Relaxed structures from a DFT study of interstitial Ar in PbTiO3 (P4mm)

They can include metastable forms and reference structures, such as a clean host or a free molecule. Learned potentials proposed many of the starting structures, and made any amorphous part.

A periodic cell (ArO36Pb12Ti12), relaxed in r2SCAN with forces of up to 0.22 eV/Å left:
61
Lattice="7.6846 -3.8423 4.4826 3.8423 7.6846 -4.4826 -3.8423 7.6846 4.4826" pbc="T T T"
O 3.787 5.636 -2.596
Ti 1.951 9.515 -2.257
Ti 5.739 5.723 -2.186
Ti 1.874 5.433 -2.144
O 1.871 3.635 -1.453
Ar 1.83 1.356 -0.483
O 1.913 9.548 -0.484
O 5.736 5.625 -0.426
O 1.906 5.871 -0.361
Pb 0.281 11.59 -0.17
Pb 0.009 7.636 0.087
Pb 3.741 7.595 0.12
Pb 3.861 11.53 0.114
Pb -0.08 3.813 0.23
Pb 3.882 3.805 0.215
Pb 7.661 3.765 0.22
Pb 7.707 7.613 0.223
Pb 11.175 3.52 0.26
O -0.043 9.708 1.615
O 1.934 11.543 1.649
O -0.014 5.716 1.713
O 3.798 9.605 1.66
O 5.757 -0.063 1.767
O 3.819 1.839 1.837
O 7.678 1.774 1.79
O 1.895 3.745 1.783
O 9.523 3.76 1.831
O 3.832 5.711 1.768
O 7.664 5.721 1.791
O 5.737 7.64 1.808
O 1.883 7.691 1.76
O 0.014 1.817 1.862
O 5.77 3.756 1.856
O 1.934 -0.092 1.966
Ti 5.721 9.613 2.008
Ti 1.893 5.694 2.095
Ti 1.864 9.631 2.094
Ti 5.769 5.731 2.201
Ti 5.737 1.845 2.266
Ti 1.922 1.819 2.362
O 5.638 9.873 3.738
O -1.885 5.842 3.91
O 1.857 5.759 3.876
O 1.88 9.635 3.869
O 5.86 -2.077 3.968
O 5.767 1.802 4.025
O 5.756 5.669 3.974
O 1.923 1.876 4.118
Pb 3.641 7.804 4.34
Pb 3.898 3.857 4.583
Pb 0.172 7.391 4.702
O 5.79 7.873 5.228
O 5.758 3.81 6.086
O 1.981 3.875 6.077
O 3.88 5.839 6.076
Ti 5.764 6.242 6.068
O 3.838 1.866 6.203
O 5.717 -0.072 6.302
O 0.033 5.681 6.295
Ti 5.753 2.01 6.603
Ti 1.983 5.701 6.691

A periodic cell (ArO36Pb12Ti12, charge +2), relaxed in r2SCAN with forces of up to 0.39 eV/Å left:
61
Lattice="7.6846 -3.8423 4.4826 3.8423 7.6846 -4.4826 -3.8423 7.6846 4.4826" pbc="T T T"
Pb 3.629 7.563 -4.233
O 3.772 5.716 -2.717
Ti 5.704 5.752 -2.21
Ti 1.905 9.599 -2.206
Ar 1.886 1.882 -0.633
O 1.824 5.645 -0.532
O 5.7 5.694 -0.429
O 1.937 9.613 -0.432
Pb 0.048 7.507 -0.026
Pb 0.036 11.712 -0.009
Pb 3.804 7.686 0.121
Pb 3.787 11.528 0.145
Pb 7.687 3.882 0.171
Pb 3.826 4.015 0.201
Pb 7.654 7.655 0.182
O -0.114 9.596 1.308
O 1.841 7.672 1.644
O 3.807 9.587 1.629
O 5.694 -0.002 1.702
O 5.694 3.829 1.744
O -0.075 5.778 1.713
O 5.715 7.656 1.747
O 1.828 11.538 1.656
O -0.049 1.898 1.808
O 3.759 1.903 1.825
O 7.604 1.903 1.76
O 1.845 3.817 1.825
O 9.545 3.82 1.842
O 3.777 5.791 1.769
O 7.639 5.752 1.826
O 1.836 -0.034 1.857
Ti 1.792 9.603 1.905
Ti 5.72 5.765 2.107
Ti 5.666 9.61 2.148
Ti 9.507 1.826 2.186
Ti 5.664 1.894 2.23
Ti 1.841 5.737 2.173
Ti 1.877 1.887 2.313
O 0.866 9.555 3.573
O 2.307 9.696 3.805
O 5.604 5.749 3.929
O -2.01 5.84 3.908
O 1.813 5.807 3.939
O 5.678 9.655 3.926
O 5.8 -1.934 3.96
O 5.704 1.841 3.993
O 1.882 1.893 4.07
Pb 3.643 3.736 4.548
Pb 3.676 7.746 4.53
Pb 7.477 0.056 4.711
Pb -0.022 7.418 4.697
Ti 5.71 5.751 5.783
O 5.695 3.853 6.069
O 3.773 5.749 6.115
O 5.697 7.654 6.095
O 3.773 1.908 6.201
O 1.871 3.839 6.202
O 5.695 -0.004 6.284
O -0.064 5.7 6.333
Ti 5.674 1.988 6.625
Ti 1.923 5.738 6.682

A periodic cell (ArO36Pb12Ti12, charge +4), relaxed in r2SCAN with forces of up to 0.33 eV/Å left:
61
Lattice="7.6846 -3.8423 4.4826 3.8423 7.6846 -4.4826 -3.8423 7.6846 4.4826" pbc="T T T"
O 3.811 5.704 -2.838
Ti 5.666 5.714 -2.218
Ti 1.936 9.564 -2.224
Ar 1.9 1.959 -0.672
O 2.191 5.361 -0.567
O 1.959 9.585 -0.453
O 5.463 5.499 -0.436
Pb 0.07 7.526 0.01
Pb 3.78 7.708 0.137
Pb 3.79 11.538 0.119
Pb 11.317 3.727 0.159
Pb 7.71 3.839 0.173
Pb 7.694 7.672 0.165
Pb 3.798 4.035 0.535
O -0.09 9.571 1.28
O 1.841 11.531 1.598
O 5.675 -0.005 1.75
O 1.921 3.831 1.748
O 5.659 3.825 1.72
O -0.05 5.737 1.698
O 1.807 7.693 1.736
O 5.714 7.651 1.739
O 3.756 9.591 1.727
O -0.016 1.931 1.79
O 7.636 1.902 1.826
O 3.755 1.966 1.758
O 9.598 3.784 1.845
O 7.646 5.712 1.816
O 3.765 5.788 1.805
O 1.864 -0.048 1.921
Ti 1.758 9.682 1.953
Ti 9.606 1.765 2.149
Ti 5.784 5.81 2.114
Ti 5.649 9.627 2.148
Ti 5.714 1.862 2.235
Ti 1.799 5.81 2.237
Ti 1.85 1.839 2.318
O 0.685 10.023 3.642
O 5.63 5.752 3.917
O -1.977 5.853 3.877
O 2.078 9.728 3.915
O 5.718 9.68 3.927
O 5.801 -1.967 3.95
O 5.678 1.83 3.996
O 1.768 5.815 3.993
O 1.846 1.896 4.074
Pb 7.734 7.845 4.368
Pb 3.646 3.719 4.533
Pb 3.658 7.741 4.549
Pb 7.476 0.042 4.682
Pb -0.052 7.469 4.725
Ti 5.702 5.733 5.764
O 5.73 3.84 6.02
O 5.713 7.656 5.995
O 3.778 5.771 6.069
O 3.773 1.903 6.192
O 1.868 3.835 6.199
O 5.684 -0.026 6.264
O -0.09 5.709 6.333
Ti 5.679 1.969 6.598
Ti 1.898 5.726 6.673

A periodic cell (ArO36Pb12Ti12, charge +3, atomic moments summing to 0.9 μB), relaxed in r2SCAN with forces of up to 0.30 eV/Å left:
61
Lattice="7.6846 -3.8423 4.4826 3.8423 7.6846 -4.4826 -3.8423 7.6846 4.4826" pbc="T T T"
O 3.768 5.72 -2.727
Ti 5.687 5.74 -2.223
Ti 1.909 9.604 -2.2
Ar 1.921 1.868 -0.629
O 1.844 5.653 -0.53
O 5.687 5.686 -0.44
O 1.928 9.609 -0.419
Pb 0.023 11.712 -0.021
Pb 3.822 7.69 0.098
Pb 3.8 11.526 0.113
Pb 11.316 3.732 0.232
Pb 7.695 3.884 0.2
Pb 3.805 4.024 0.241
Pb 7.652 7.662 0.176
O -0.103 9.612 1.307
O 3.802 9.59 1.603
O 5.681 -0.001 1.704
O 5.682 3.834 1.741
O -0.074 5.772 1.691
O 1.832 7.685 1.651
O 5.706 7.651 1.75
O 1.829 11.529 1.67
O 1.854 -0.037 1.835
O -0.049 1.888 1.817
O 3.758 1.905 1.827
O 7.596 1.901 1.776
O 1.848 3.823 1.825
O 9.539 3.819 1.817
O 7.638 5.744 1.827
O 3.769 5.783 1.755
Ti 1.814 9.6 1.843
Ti 5.721 5.774 2.123
Ti 5.663 9.608 2.146
Ti 9.503 1.829 2.187
Ti 5.659 1.9 2.241
Ti 1.826 5.749 2.171
Ti 1.879 1.887 2.311
O 0.912 9.55 3.63
O 2.294 9.675 3.793
O -1.973 5.846 3.911
O 1.787 5.836 3.938
O 5.6 5.761 3.946
O 5.654 9.65 3.923
O 5.774 -1.95 3.961
O 5.697 1.848 4.005
O 1.886 1.884 4.068
Pb 7.72 3.664 4.439
Pb 3.654 3.731 4.545
Pb 3.698 7.727 4.569
Pb 7.484 0.04 4.699
Pb -0.034 7.417 4.739
Ti 5.726 5.744 5.806
O 5.698 3.857 6.08
O 3.773 5.767 6.114
O 5.693 7.658 6.092
O 3.773 1.911 6.218
O 1.867 3.841 6.202
O 5.703 -0.012 6.283
O -0.067 5.714 6.298
Ti 5.678 1.986 6.624
Ti 1.925 5.729 6.684

A periodic cell (ArO36Pb12Ti12, charge +2), relaxed in r2SCAN with forces of up to 0.27 eV/Å left:
61
Lattice="7.6846 -3.8423 4.4826 3.8423 7.6846 -4.4826 -3.8423 7.6846 4.4826" pbc="T T T"
O 3.867 5.838 -2.8
Ti 5.786 5.767 -2.329
O 5.645 5.801 -0.585
O 1.988 5.884 -0.559
O 2.016 1.99 -0.5
Ar 2.204 9.641 -0.464
Pb 7.661 3.657 -0.024
Pb 0.2 4.02 0.061
Pb 3.875 3.881 0.174
Pb 4.077 7.479 0.182
Pb -0.071 7.629 0.236
Pb -0.072 11.644 0.195
O 7.602 5.832 1.071
Ti 9.66 5.825 1.44
O 0.019 1.98 1.607
O 9.611 3.917 1.602
O 1.946 0.052 1.719
O 7.724 1.967 1.736
O 5.799 0.045 1.81
O 3.875 1.969 1.813
O 1.941 3.916 1.754
O 5.836 3.907 1.774
O 0.038 5.781 1.783
O 3.887 5.782 1.843
O 5.826 7.694 1.797
O 0.058 9.628 1.775
O 1.95 11.542 1.805
O 1.957 7.725 1.867
O 3.876 9.658 1.919
Ti 1.918 1.989 2.156
Ti 5.813 1.998 2.198
Ti 9.645 2.027 2.158
Ti -1.896 5.751 2.212
Ti 5.775 9.614 2.245
Ti -1.834 9.658 2.218
Ti 1.958 5.84 2.278
Ti 5.788 5.775 2.293
Ti 1.953 9.627 2.33
O 7.868 5.805 2.511
O 1.867 1.954 3.927
O 5.889 -1.839 4.021
O 5.839 2.024 3.972
O -1.894 5.729 3.976
O 5.835 9.585 4.009
O 1.953 5.792 4.055
O 5.686 5.773 4.066
O 1.903 9.658 4.098
Pb 3.812 0.334 4.44
Pb -3.654 7.639 4.521
Pb 3.899 3.924 4.689
Pb 0.231 4.053 4.726
Pb 3.899 7.679 4.677
Pb 0.034 7.767 4.685
O 5.77 0.037 6.112
O 3.866 1.947 6.228
O 1.976 3.903 6.319
O 5.783 3.861 6.292
O 0.063 5.816 6.307
O 3.886 5.813 6.278
O 5.8 7.745 6.268
Ti 1.999 5.843 6.701

A periodic cell (ArO36Pb12Ti12, charge +3, atomic moments summing to 0.9 μB), relaxed in r2SCAN with forces of up to 0.25 eV/Å left:
61
Lattice="7.6846 -3.8423 4.4826 3.8423 7.6846 -4.4826 -3.8423 7.6846 4.4826" pbc="T T T"
O 3.905 5.767 -3.03
Ti 2.098 5.703 -2.377
O 4.99 3.412 -1.001
Ar 5.771 5.886 -0.685
O 2.16 2.22 -0.596
O 2.328 5.44 -0.617
O 1.968 9.561 -0.637
Pb 11.38 3.953 -0.041
Pb 0.045 3.853 0.091
Pb 0.048 7.741 0.097
Pb 7.741 3.684 0.166
Pb 3.682 7.875 0.155
Pb 3.621 3.81 0.488
Ti 1.995 13.47 1.234
O 1.997 11.574 1.269
O 1.939 0.018 1.541
O 0.016 1.93 1.631
O 0.043 9.603 1.558
O 3.862 1.965 1.689
O 5.718 3.845 1.733
O 9.671 3.814 1.707
O 3.847 5.692 1.668
O 0.052 5.783 1.676
O 3.812 9.699 1.694
O 5.755 0.05 1.805
O 1.907 3.844 1.765
O 7.666 5.761 1.764
O 5.719 7.679 1.801
O 1.926 7.752 1.761
O 7.75 1.929 1.865
Ti 1.878 1.804 2.141
Ti 9.6 5.754 2.095
Ti 5.797 5.779 2.242
Ti 1.925 5.892 2.2
Ti 5.737 9.608 2.154
Ti 1.866 9.833 2.195
Ti 5.855 1.939 2.266
O 5.701 -1.951 3.918
O 1.879 1.779 3.905
O -1.833 5.86 3.868
O 5.71 9.68 3.915
O 5.76 1.952 4.044
O 5.774 5.723 4
O 1.991 5.888 3.955
O 2.23 9.326 4.002
Pb 0.192 3.752 4.43
Pb 7.635 7.604 4.372
Pb 0.192 7.861 4.5
Pb 3.996 0.164 4.622
Pb 3.86 3.918 4.633
Pb 3.852 7.679 4.637
O 0.024 5.792 6.044
O 5.833 7.696 6.048
O 5.791 0.036 6.189
O 3.869 1.943 6.218
O 1.941 3.862 6.162
O 5.811 3.889 6.192
O 3.876 5.799 6.272
Ti 5.817 1.98 6.524
Ti 1.888 5.781 6.633
Ti 5.824 5.838 6.601

A periodic cell (ArO69Pb23Ti23), relaxed in r2SCAN:
116
Lattice="-11.5269 3.8423 0 0 -11.5269 4.4826 -3.8423 7.6846 8.9651" pbc="T T T"
O -9.62 0.013 1.646
O -3.854 -1.936 1.715
O -5.752 -0.038 1.743
O -1.968 -0.039 1.734
O -3.838 1.883 1.712
O -11.574 1.91 1.76
O -7.655 1.884 1.76
O -9.596 3.809 1.848
Ti -9.618 -2.134 2.149
Ti -5.786 -1.951 2.164
Ti -1.974 -1.969 2.239
Ti -9.626 1.902 2.176
Ti -5.725 1.856 2.224
Ti -1.897 1.905 2.183
O -9.619 -3.956 2.907
O -5.817 -5.77 3.828
Ar -9.606 -6.268 3.894
O -1.929 -5.828 3.912
O -5.793 -1.989 3.924
O -9.63 -1.696 3.923
O -9.625 1.826 3.942
O -1.921 1.896 3.943
O -1.97 -1.934 3.991
O -5.744 1.893 3.974
O -9.601 5.77 4
Pb -11.473 -0.036 4.535
Pb -7.768 -0.047 4.509
Pb -7.702 3.854 4.532
Pb -3.842 3.902 4.51
Pb -7.427 -7.95 4.632
Pb -3.8 -7.723 4.614
Pb -3.866 -3.874 4.598
Pb -11.562 -3.813 4.603
Pb -7.658 -3.821 4.591
Pb -3.851 0 4.598
Pb -11.538 3.843 4.593
O -13.445 7.758 5.965
O -3.866 -5.786 6.14
O -9.614 -3.894 6.144
O -1.951 -3.85 6.148
O -7.693 -1.935 6.133
O -7.701 1.923 6.098
O -3.862 1.957 6.102
O -9.607 3.853 6.133
O -5.8 3.873 6.097
O -11.511 5.796 6.11
O -7.669 5.803 6.081
O -5.724 -7.732 6.22
O -1.96 -7.713 6.218
O -11.53 -5.803 6.227
O -7.697 -5.798 6.216
O -5.75 -3.859 6.208
O -11.542 -1.936 6.158
O -3.855 -1.925 6.172
O -9.609 -0.008 6.174
O -5.75 0 6.173
O -11.533 1.928 6.178
O -13.459 3.855 6.206
Ti -5.799 1.962 6.504
Ti -9.574 5.824 6.492
Ti -5.766 5.788 6.527
Ti -13.453 5.873 6.462
Ti -5.8 -5.766 6.639
Ti -1.944 -5.747 6.586
Ti -9.611 -1.947 6.574
Ti -5.779 -1.915 6.585
Ti -1.923 -1.92 6.577
Ti -9.592 1.913 6.563
Ti -9.615 -5.828 6.73
O -13.469 6.151 8.177
O -13.46 -1.893 8.337
O -9.58 -1.936 8.333
O -5.82 -1.892 8.346
O -9.553 1.951 8.328
O -5.809 1.99 8.283
O -9.556 5.833 8.271
O -5.807 5.805 8.31
O -13.44 9.633 8.326
O -5.774 -5.768 8.395
O -13.452 1.835 8.357
Pb -4.102 0.138 8.731
Pb -11.25 3.967 8.721
Pb -11.525 -3.767 8.992
Pb -7.648 -3.775 9.002
Pb -3.787 -3.808 9.019
Pb -11.58 0.025 9.022
Pb -7.75 0.038 9.021
Pb -7.611 3.849 9.05
Pb -3.76 3.805 9.076
Pb -4.145 7.435 9.087
Pb -11.64 7.648 9.079
Pb -7.763 7.658 9.074
O -13.441 4.073 9.586
O -3.81 -1.773 10.484
O -13.449 -0.014 10.499
O -11.565 2.057 10.487
Ti -13.447 2.466 10.469
O -3.861 -5.762 10.62
O -9.582 -3.798 10.582
O -5.727 -3.796 10.602
O -11.503 -1.915 10.605
O -7.68 -1.885 10.601
O -9.645 0.033 10.608
O -5.807 0.037 10.583
O -7.697 1.939 10.632
O -3.84 1.876 10.623
O -9.59 3.868 10.577
O -11.554 5.728 10.646
O -5.779 3.827 10.713
Ti -9.595 -1.902 11.039
Ti -5.741 -1.882 11.027
Ti -13.448 -1.841 11.033
Ti -9.632 1.949 11.04
Ti -5.777 1.905 11.114
O -9.585 -1.912 12.816
O -5.73 -1.923 12.785

A periodic cell (ArO69Pb23Ti23, charge +2), relaxed in r2SCAN with forces of up to 0.12 eV/Å left:
116
Lattice="-11.5269 3.8423 0 0 -11.5269 4.4826 -3.8423 7.6846 8.9651" pbc="T T T"
O -0.123 -1.914 0.982
Ti -9.593 1.919 1.331
O -9.649 0.013 1.519
O -7.706 1.911 1.531
O -9.644 3.824 1.525
O -5.775 -0.017 1.646
O -3.847 -1.919 1.705
O -1.902 -0.012 1.685
O -3.843 1.911 1.697
Ti -9.612 -1.891 2.078
Ti -5.765 -1.934 2.123
Ti -5.78 1.899 2.093
Ti -1.969 -1.925 2.16
Ti -1.937 1.899 2.151
O -11.388 1.918 2.412
O -9.609 -1.875 3.838
O -5.829 1.889 3.848
O -9.631 5.697 3.839
O -5.765 -5.761 3.879
O -9.596 -5.717 3.877
O -1.893 -5.736 3.897
O -5.776 -1.915 3.899
O -2.076 -1.941 3.934
Ar -9.396 1.86 3.935
O -1.903 1.874 3.917
Pb -7.542 -7.573 4.459
Pb -3.811 -7.7 4.584
Pb -7.701 -3.878 4.602
Pb -3.852 -3.854 4.6
Pb -11.518 -3.797 4.598
Pb -7.504 -0.243 4.611
Pb -11.652 -0.122 4.639
Pb -3.83 -0.045 4.594
Pb -3.827 3.793 4.596
Pb -11.624 3.918 4.616
Pb -7.511 4.004 4.569
O -5.775 -7.696 6.14
O -11.549 -5.756 6.114
O -7.688 5.768 6.105
O -1.929 -7.695 6.202
O -7.681 -5.792 6.152
O -3.842 -5.789 6.209
O -9.609 -3.85 6.159
O -5.761 -3.87 6.218
O -1.928 -3.876 6.211
O -7.665 -1.96 6.221
O -11.541 -1.943 6.206
O -3.841 -1.949 6.221
O -5.752 -0.045 6.204
O -11.513 1.904 6.197
O -3.856 1.916 6.182
O -13.459 3.826 6.17
O -9.597 3.806 6.199
O -5.758 3.833 6.159
O -11.531 5.743 6.172
O -13.446 7.677 6.173
O -9.61 -0.014 6.252
O -7.698 1.896 6.251
Ti -9.62 -5.794 6.566
Ti -5.75 -5.784 6.63
Ti -1.899 -1.944 6.64
Ti -5.827 1.888 6.604
Ti -13.47 5.749 6.612
Ti -9.597 5.708 6.598
Ti -5.758 5.792 6.588
Ti -1.946 -5.801 6.694
Ti -5.726 -1.974 6.7
Ti -9.606 -1.912 6.662
Ti -9.598 1.899 6.741
O -5.904 5.775 8.312
O -5.772 -5.815 8.401
O -9.614 -1.951 8.417
O -13.434 1.917 8.4
O -5.786 1.909 8.373
O -13.461 5.727 8.37
O -9.579 5.75 8.365
O -13.37 9.603 8.38
O -13.462 -1.955 8.455
O -5.743 -1.944 8.457
O -9.614 1.919 8.498
Pb -3.938 3.588 8.845
Pb -11.39 7.567 8.94
Pb -7.712 -3.821 9.046
Pb -7.674 3.869 9.049
Pb -7.666 7.681 9.038
Pb -11.497 -3.857 9.062
Pb -3.832 -3.838 9.079
Pb -11.517 0.002 9.075
Pb -7.688 0.018 9.067
Pb -3.835 -0.045 9.057
Pb -11.534 3.83 9.061
O -9.612 -3.87 10.639
O -5.756 -3.831 10.632
O -11.532 -1.937 10.631
O -7.692 -1.932 10.616
O -5.774 0.01 10.641
O -3.856 1.914 10.599
O -13.446 3.854 10.628
O -5.737 3.857 10.638
O -11.526 5.787 10.621
O -3.819 -5.776 10.678
O -3.836 -1.925 10.662
O -13.441 -0.012 10.662
O -9.607 -0.001 10.661
O -11.524 1.921 10.654
O -7.673 1.937 10.658
O -9.612 3.858 10.653
Ti -13.435 -1.924 11.047
Ti -5.787 -1.894 11.046
Ti -9.599 -1.933 11.075
Ti -9.588 1.935 11.073
Ti -5.765 1.936 11.094
Ti -13.431 1.953 11.078
O -9.579 -1.934 12.834
O -5.801 -1.908 12.823
Pb -3.932 -3.573 13.33

A periodic cell (ArO69Pb23Ti23, charge +4), relaxed in r2SCAN:
116
Lattice="-11.5269 3.8423 0 0 -11.5269 4.4826 -3.8423 7.6846 8.9651" pbc="T T T"
Pb -0.131 -0.158 0.157
O -7.679 1.895 1.73
O -3.841 1.893 1.716
O -1.903 -3.837 1.763
O -3.852 -1.945 1.82
O -9.579 -0.043 1.764
O -5.78 -0.045 1.767
O -1.904 -0.024 1.758
O -11.525 1.913 1.756
O -9.576 3.844 1.763
Ti -9.546 -2.04 2.057
Ti -5.814 -1.976 2.092
Ti -9.605 1.883 2.207
Ti -5.751 1.863 2.197
Ti -1.896 1.903 2.176
Ti -1.94 -1.951 2.253
O -6.933 -5.33 3.542
Ar -9.597 -5.706 3.752
O -9.254 -2.297 3.823
O -1.953 -5.812 3.941
O -5.583 -5.721 3.865
O -6.074 -2.206 3.856
O -1.941 1.911 3.934
O -1.875 -1.958 4.026
O -9.601 1.885 3.961
O -5.763 1.888 3.953
O -9.584 5.757 3.988
Pb -3.848 -3.848 4.543
Pb -7.622 -7.893 4.626
Pb -3.833 -7.81 4.581
Pb -11.705 -3.736 4.596
Pb -11.527 0.033 4.604
Pb -7.688 0.047 4.58
Pb -3.828 0.079 4.578
Pb -3.841 3.85 4.579
Pb -11.488 3.868 4.611
Pb -7.681 3.856 4.606
Pb -7.644 -3.61 4.889
O -7.699 -5.71 6.122
O -1.912 -3.851 6.129
O -9.509 -3.844 6.106
O -5.815 -3.833 6.117
O -3.855 -1.946 6.108
O -3.848 1.912 6.15
O -5.781 -7.717 6.202
O -1.964 -7.695 6.165
O -11.497 -5.71 6.237
O -3.891 -5.731 6.187
O -11.53 -1.965 6.197
O -7.675 -1.885 6.231
O -9.61 -0.032 6.191
O -5.75 0.001 6.176
O -11.527 1.899 6.193
O -7.685 1.9 6.178
O -13.458 3.837 6.156
O -9.606 3.836 6.229
O -5.776 3.856 6.197
O -11.528 5.769 6.197
O -7.674 5.775 6.185
O -13.463 7.707 6.153
Ti -1.93 -1.916 6.469
Ti -5.793 -5.828 6.62
Ti -1.994 -5.763 6.61
Ti -5.764 1.963 6.608
Ti -13.453 5.812 6.603
Ti -9.574 5.801 6.611
Ti -5.764 5.777 6.643
Ti -9.614 -5.819 6.717
Ti -9.652 -1.905 6.66
Ti -5.704 -1.85 6.658
Ti -9.574 1.929 6.65
O -13.574 1.892 8.3
O -13.455 9.66 8.346
O -5.802 -5.786 8.377
O -1.975 -5.786 8.361
O -9.624 -1.945 8.412
O -5.728 -1.893 8.403
O -9.523 1.911 8.417
O -5.756 1.954 8.377
O -13.477 5.836 8.362
O -9.568 5.825 8.377
O -5.727 5.821 8.414
Pb -11.437 3.986 8.783
Pb -11.463 -0.167 8.913
Pb -4.004 -3.98 8.958
Pb -3.988 0.154 8.978
Pb -11.552 7.691 9.044
Pb -11.547 -3.851 9.084
Pb -7.704 -3.815 9.086
Pb -7.671 0.024 9.079
Pb -7.602 3.848 9.051
Pb -3.803 3.827 9.141
Pb -7.703 7.651 9.112
Ti -13.481 1.9 10.155
O -11.575 1.917 10.182
O -13.428 3.824 10.399
O -3.847 -1.903 10.522
O -13.46 0.013 10.489
O -9.617 3.844 10.457
O -11.516 5.733 10.479
O -3.863 -5.75 10.633
O -5.769 -3.841 10.638
O -11.534 -1.911 10.629
O -9.661 0.04 10.634
O -7.7 1.948 10.629
O -9.604 -3.821 10.651
O -7.689 -1.891 10.665
O -5.769 0.023 10.651
O -3.821 1.895 10.729
Ti -9.707 1.967 10.848
Ti -13.461 -1.883 11.063
Ti -9.602 -1.91 11.092
Ti -5.735 -1.918 11.072
Ti -5.794 1.92 11.139
O -5.735 -1.912 12.84
O -9.619 -1.91 12.864

A periodic cell (ArO69Pb23Ti23, charge +3, atomic moments summing to 0.9 μB), relaxed in r2SCAN with forces of up to 0.18 eV/Å left:
116
Lattice="-11.5269 3.8423 0 0 -11.5269 4.4826 -3.8423 7.6846 8.9651" pbc="T T T"
Pb -0.151 -0.136 0.165
O -1.924 -3.824 1.738
O -3.84 -1.923 1.745
O -9.622 0.009 1.697
O -5.75 0 1.721
O -1.926 -0.023 1.749
O -3.826 1.906 1.743
O -11.549 1.923 1.756
O -7.68 1.877 1.773
O -9.602 3.829 1.75
Ti -9.624 -1.938 2.098
Ti -5.766 -1.921 2.128
Ti -1.944 -1.947 2.247
Ti -9.634 1.919 2.211
Ti -5.728 1.89 2.209
Ti -1.876 1.903 2.192
O -6.653 -5.815 3.562
O -5.265 -5.797 3.717
Ar -9.542 -5.798 3.795
O -1.972 -5.819 3.899
O -9.605 -1.963 3.864
O -5.819 -1.974 3.893
O -1.9 1.92 3.947
O -1.922 -1.943 4.019
O -9.634 1.892 3.967
O -5.753 1.908 3.965
O -9.614 5.749 4.018
Pb -3.796 -7.786 4.623
Pb -3.808 -3.822 4.603
Pb -11.664 -3.728 4.625
Pb -7.631 -3.618 4.633
Pb -11.491 -0.008 4.617
Pb -3.857 0.041 4.582
Pb -7.711 0.05 4.609
Pb -11.504 3.864 4.627
Pb -7.697 3.855 4.622
Pb -3.838 3.854 4.585
Pb -7.632 -7.954 4.676
O -5.774 -3.858 6.143
O -3.847 -1.921 6.13
O -5.768 -7.706 6.165
O -1.922 -7.696 6.188
O -11.506 -5.771 6.217
O -7.707 -5.783 6.242
O -3.873 -5.774 6.216
O -9.6 -3.866 6.191
O -1.936 -3.836 6.174
O -11.55 -1.926 6.186
O -7.69 -1.894 6.189
O -9.624 -0.006 6.217
O -5.756 0.008 6.183
O -11.535 1.917 6.226
O -7.701 1.917 6.197
O -3.842 1.931 6.155
O -13.457 3.846 6.173
O -9.614 3.837 6.238
O -5.775 3.86 6.179
O -11.526 5.773 6.203
O -7.685 5.773 6.191
O -13.451 7.712 6.155
Ti -1.927 -1.896 6.507
Ti -1.99 -5.761 6.637
Ti -9.623 -1.964 6.632
Ti -5.746 -1.9 6.611
Ti -5.762 1.954 6.595
Ti -13.455 5.812 6.601
Ti -9.588 5.798 6.618
Ti -5.767 5.78 6.618
Ti -9.596 -5.783 6.743
Ti -5.821 -5.782 6.663
Ti -9.596 1.925 6.681
O -13.569 1.937 8.334
O -13.439 9.672 8.328
O -5.793 -5.775 8.42
O -9.608 -1.962 8.39
O -13.481 -1.941 8.392
O -5.761 -1.926 8.363
O -5.726 1.964 8.359
O -13.47 5.838 8.366
O -9.591 5.825 8.388
O -5.742 5.816 8.391
O -9.548 1.932 8.462
Pb -11.465 -0.18 8.891
Pb -11.454 4.04 8.895
Pb -3.992 -3.947 8.969
Pb -7.633 -0.027 9.004
Pb -3.974 0.147 8.964
Pb -7.599 3.884 9.026
Pb -11.541 -3.856 9.076
Pb -7.703 -3.823 9.072
Pb -3.826 3.862 9.088
Pb -11.554 7.682 9.078
Pb -7.696 7.675 9.098
Ti -13.461 1.935 10.192
O -11.578 1.932 10.225
O -3.851 -1.913 10.534
O -13.453 0.025 10.488
O -9.613 0.007 10.544
O -7.646 1.938 10.479
O -13.452 3.849 10.505
O -3.855 -5.745 10.636
O -5.773 -3.84 10.626
O -11.518 -1.893 10.616
O -7.681 -1.903 10.647
O -5.762 0.012 10.619
O -3.861 1.932 10.635
O -9.629 3.847 10.576
O -11.528 5.775 10.611
O -9.604 -3.82 10.662
Ti -9.631 1.92 10.733
Ti -13.451 -1.873 11.043
Ti -9.589 -1.913 11.075
Ti -5.731 -1.916 11.072
Ti -5.795 1.923 11.095
O -5.733 -1.923 12.838
O -9.621 -1.867 12.851

A periodic cell (ArO36Pb12Ti12), relaxed in r2SCAN with forces of up to 0.19 eV/Å left:
61
Lattice="7.6846 -3.8423 4.4826 3.8423 7.6846 -4.4826 -3.8423 7.6846 4.4826" pbc="T T T"
O 3.833 5.739 -2.878
Ti 5.769 5.709 -2.545
O 5.766 5.493 -0.82
O 1.873 5.727 -0.791
O 1.908 9.688 -0.69
O 1.915 1.985 -0.595
Pb 3.14 7.656 -0.389
Pb 0.156 3.942 0.023
Pb 3.897 3.974 -0.032
Pb 7.588 4.006 -0.012
Pb 0 0.065 0.076
Pb 0.043 11.41 0.062
Pb 3.914 11.396 0.064
Ar 5.747 7.749 0.357
O 1.964 3.949 1.48
O 3.865 1.942 1.553
O 7.667 1.935 1.569
O -0.012 2.011 1.576
O 5.756 3.9 1.607
O 1.95 11.418 1.624
O 1.935 0.019 1.671
O 5.708 -0.011 1.737
O -0.003 5.724 1.736
O 3.885 5.804 1.739
O 7.607 5.825 1.717
O 1.899 7.662 1.687
O -0.005 9.566 1.726
O 9.659 3.925 1.765
O 3.892 9.547 1.815
Ti 9.571 1.883 1.865
Ti 1.92 2.004 1.926
Ti 5.787 2.043 1.917
Ti 9.512 5.848 2.009
Ti 1.948 5.762 2.172
Ti 1.98 9.584 2.188
Ti 5.728 5.804 2.341
Ti 5.759 9.538 2.445
O 5.727 7.67 2.843
O 1.951 2.29 3.631
O 5.795 2.04 3.739
O 5.739 -1.952 3.855
O 1.963 5.666 3.938
Pb 4.484 0.077 3.981
O -1.896 5.659 4.005
O 1.931 9.631 3.957
O 5.742 5.389 4.06
O 5.746 9.913 4.173
Pb 3.813 7.604 4.531
Pb 3.781 3.704 4.599
Pb 7.503 3.759 4.629
Pb 0.005 7.675 4.562
O 5.747 0.056 6.023
O 0.028 5.741 6.096
O 5.723 7.648 6.054
O 1.895 3.793 6.218
O 3.84 5.716 6.177
O 5.769 3.77 6.301
O 3.785 1.888 6.374
Ti 1.955 5.661 6.527
Ti 5.78 5.731 6.606
Ti 5.717 1.874 6.733
